Calculated properties

Sc2Sb2Se3Te3 in No. 8 by PBE+D3(BJ) → average volume per atom 28 Å³/atom
NbWS3Te in No. 6 by PBE+D3(BJ) → average volume per atom 19 Å³/atom
ScIn2P2As in No. 187, at 1.5 gigapascals by PBE+D3(BJ) → average volume per atom 26 Å³/atom
Zn6Sb3As in R-3m by PBEsol → average volume per atom 23 Å³/atom
halite (NaCl), at 3 gigapascals by r2SCAN → average volume per atom 20 Å³/atom; vs experimental value: NaCl (Fm-3m) at ambient pressure: volume 22.42 Å³/atom (295 K, diffraction)
beta-NaFeO2-type MgSiN2 by r2SCAN → calculated bandgap energy 4.5 eV; vs experimental value: band gap 5.6 eV (X-ray emission and absorption)
ZnCdSn2O6 in R3, +3.6% uniaxial strain along [0001] by LDA → average volume per atom 12 Å³/atom
LiNbS3 in No. 167 by PBEsol → ΔEf -0.9 eV/atom
Sn in No. 74 by PBEsol → average volume per atom 27 Å³/atom; vs experimental value: Sn (I41/amd): volume 27.06 Å³/atom (298 K, diffraction)
wurtzite CuCl in No. 186, -1.6% uniaxial deformation along [1-100] by r²SCAN+D3(BJ) → CBM effective mass 0.27 mₑ; vs experimental value: unstrained CuCl (F-43m): electron mass 0.43 m_e (experimental value from a literature table)
CsLiCoF4 in No. 123, at 1.5 gigapascals by PET-OMat-S+D3(BJ) (machine-learned potential) → average volume per atom 16 Å³/atom
Hg2PI in No. 160 by PBE → average volume per atom 34 Å³/atom